DFT results

We ran DFT-LDA on orthorhombic Si2N2O (disilicon dinitride oxide) in Cmc21 ([100] axis strained uniaxially by -1%) and found that its mean electron mass is 0.65 m_e. When tetragonal AgCu11Al4 intermetallic in P-4m2 (under biaxial strain of +0.5% in the (001) plane) is calculated with EAM (force field) (remark: doubtful: it relaxed to a cell whose proportions differ from the given one's by over 8%), the energy relative to the unstrained cell is 0.080 meV/atom and the mean in-plane stress, positive in tension is 0.183 GPa. We ran MACE-MPA-0 (machine-learned potential) on anatase HfO2 in I41/amd and found that its shear modulus (Hill average) is 45.57 GPa, its Young's modulus (Hill average) is 125.2 GPa, its energy relative to the Pca21 structure is -19.95 meV/atom, its Poisson's ratio (Hill average) is 0.373, its longitudinal speed of sound in a polycrystal is 5.252 km/s and its transverse speed of sound in a polycrystal is 2.361 km/s. Experiment gives HfO2 (P21/c) a shear modulus of 109.2 GPa (powder, sonic resonance at room temperature). Experiment gives HfO2 (phase not stated) a Young's modulus of 220 GPa and a Poisson's ratio of 0.2. When rhombohedral HgCd4S5 (mercury cadmium sulfide) in R3m is calculated with DFT (PBEsol), the energy of formation is -0.5 eV/atom. When monoclinic In3AlN2As2 in Pm is calculated with DFT (PBEsol), the density of states within about 0.2 eV of the Fermi level is 0.123 states/eV per atom. We ran DFT (PBE) on orthorhombic ZrTiNbN3 (zirconium titanium niobium nitride) in Imm2 (ε_biax = +1.6% in the (001) plane, all other strains zero) and found that its mean distance to the nearest neighbour is 2.200 Å, its shortest distance from N to its first shell of neighbours is 2.155 Å and its longest distance from N to its first shell of neighbours is 2.294 Å. We ran PET-OMat-S (machine-learned potential) on rhombohedral KSbN2O8 in R-3 and found that its shear modulus (Hill average) is 32.19 GPa, its Young's modulus (Hill average) is 76.91 GPa, its elastic constant C11 is 125.3 GPa, its elastic constant C12 is 25.84 GPa, its elastic constant C13 is 21.65 GPa and its elastic constant C33 is 41.41 GPa. When trigonal Ga3P2As in P3m1 is calculated with SevenNet-l3i5 (machine-learned potential), the bulk modulus is 67 GPa. When orthorhombic LaMnSi2 (lanthanum manganese silicide) in Cmcm (under biaxial strain of -2% in the (100) plane) is calculated with DFT (PBEsol), the net moment is 0.4 μB/atom. In the lab, LaMnSi2 (Cmcm) shows a net moment of 0.45 μB/atom (extrapolated to infinite field, at 4.2 K, by magnetic measurements, on a polycrystal). We ran PW91 on rhombohedral InAlO3 (indium aluminum oxide) in R-3c and found that its volume is 10 Å³/atom. We ran DFT (PBEsol) on Si7Ge in P-43m (-1.2% biaxial strain in the (001) plane) and found that its volume is 20 Å³/atom. We ran DFT (PBE) on orthorhombic MoAg intermetallic in Cmmm ([001] axis strained uniaxially by +2%) and found that its volume is 17 Å³/atom. We ran HSE06@PBE on alpha-tellurium dioxide (under biaxial strain of -1.6% in the (001) plane) and found that its theoretical smallest direct gap is 4.061 eV. Experiment gives unstrained TeO2 (alpha-TeO2 (paratellurite), P41212) a smallest direct gap of 3.79 eV (powder, diffuse reflectance spectroscopy). We ran DFT (PBE) on tetragonal NaLaMn2O6 (sodium lanthanum manganese oxide) in P4/mmm (FM state) and found that its net moment is 0.6 μB/atom. When tetragonal RuCuAl4 intermetallic in P4/mmm (under biaxial strain of +0.75% in the (110) plane) is calculated with DFT (PBEsol), the volume is 17 Å³/atom. We ran PBE+U on cubic perovskite KNiF3 in Pm-3m (+2.4% uniaxial strain along [110]) and found that its net moment is 0.0 μB/atom. We ran WC on tetragonal Rh2Ni3Al10 intermetallic in P4/mmm and found that its theoretical band gap is 0.0 eV. When a sheet of InSbSe2Te is calculated with PW91 (remark: doubtful), the electron affinity is 5.0 eV. We ran DFT (PBEsol) on Bi2FeAlSe6 in R3 and found that its energy of formation is -0.3 eV/atom. When trigonal HgCdSTe in P3m1 (under biaxial strain of +2% in the (0001) plane) is calculated with PW91, the energy relative to the unstrained cell is 5.674 meV/atom and the mean in-plane stress, positive in tension is 1.393 GPa. We ran DFT (PBE) on CdZnSeS in Pmm2 (-3% biaxial strain in the (001) plane) and found that its theoretical smallest direct gap is 0.831 eV. Experiment gives Cd0.5Zn0.5S0.5Se0.5 (wurtzite, P63mc) a band gap of 2.45 eV (film, 300 K, optical transmission). We ran DFT (PBEsol) on tetragonal BaTi2SnO6 (barium titanium tin oxide) in P4/mmm and found that its energy of formation is -2.8 eV/atom. When monoclinic MgZn2O3 (magnesium zinc oxide) in Cm (39% unlike-species pairs, Cm ordering) is calculated with SevenNet-l3i5+D3(BJ) (machine-learned potential), the volume is 12 Å³/atom. When hexagonal Ba3BPO3 in P63/mmc (under biaxial strain of -1% in the (0001) plane) is calculated with r2SCAN meta-GGA, the volume is 22 Å³/atom. Measurements on unstrained Ba3BPO3 (P63/mmc) find a volume of 22.13 Å³/atom (diffraction). When monoclinic TiSiO4 (titanium orthosilicate) in P2/c (pressurized to 8 GPa) is calculated with DFT (PBEsol), the lattice constant a is 5.088 Å, the lattice constant b is 5.134 Å, the lattice constant c is 5.037 Å, the density is 4.050 g/cm³ and the mean distance to the nearest neighbour is 1.792 Å. We ran DFT (PBEsol) on LaYAl2O6 in R32 and found that its volume is 11 Å³/atom. We ran DFT (PBEsol) on a sheet of CuBr (copper(I) bromide) and found that its lattice constant a is 3.862 Å, its mean distance to the nearest neighbour is 2.453 Å and its height between the outermost atoms is 3.588 Å. When hexagonal B6N5As in P-6m2 is calculated with HSE06@PBE, the theoretical smallest direct gap is 0.586 eV. When Ta2O5 in Cmmm (+0.75% biaxial strain in the (001) plane) is calculated with revPBE, the energy relative to the unstrained cell is 2.611 meV/atom and the mean in-plane stress, positive in tension is 3.835 GPa. When monoclinic HfGeSi2O8 in C2 is calculated with HSE06@PBE, the theoretical band gap is 6.4 eV. When orthorhombic VZr2NbSi4 (vanadium zirconium niobium silicide) in Pmmm is calculated with DFT (PBE), the density is 5.609 g/cm³, the mean distance to the nearest neighbour is 2.608 Å, the lattice constant a is 3.694 Å, the lattice constant b is 4.623 Å, the lattice constant c is 7.604 Å and the mean distance from the V site to its 4 nearest neighbours is 2.539 Å. We ran DFT (PBEsol) on AgAuGa2O4 in P-6m2 and found that its energy of formation is -1.3 eV/atom.